hybrid DFT (HSE06) predicts that the (10-10) surface plane of titanium nickel silicide (TiNi2Si6) (P-3m1) (6.4 Å thick film) has a calculated electronic band gap of 0.00 eV.

hybrid DFT (HSE06) predicts that barium iron lead oxide (Ba3Fe2PbO9) (P-3m1) has a calculated electronic band gap of 0.00 eV.

SCAN gives the (001) surface of IrN2 (P21/c) (9.3 Å film) a calculated electronic band gap of 0.00 eV.

r2SCAN+rVV10 predicts that the (010) surface plane of thallium zirconium selenide (Tl2ZrSe3) (P21/m) (4.0 Å thick film) has a calculated electronic band gap of 2.12 eV.

hybrid DFT (HSE06) gives lanthanum platinum arsenide (LaPtAs) (I41md) a calculated electronic band gap of 0.00 eV.

TASK predicts that the (001) surface plane of K2IrCl2Br4 (C2/m) (17.5 Å thick film) has a calculated electronic band gap of 0.00 eV.

hybrid DFT (HSE06) gives vanadium oxide (VO2) (P-1) (remark: doubtful) a calculated electronic band gap of 1.74 eV. As measured, it has a band gap of 0.6 eV (infrared micro-reflectance and micro-ellipsometry).

hybrid DFT (HSE06) gives the (001) surface of Cr2TeO6 (P42/mnm) (4.6 Å film) a calculated electronic band gap of 2.62 eV.